Computed values

We ran r2SCAN meta-GGA on Rb3TaO4 [Pnma] and found that its cell volume per atom is 22 A^3/atom.

We ran a hybrid's calculation of manganese's light (HSE06 ΔSCF on r²SCAN+U's structure, scaled to measurement) on Mg3HgO2F4 [Cmcm] and found that its Mn²⁺ emission energy is 1.72 eV.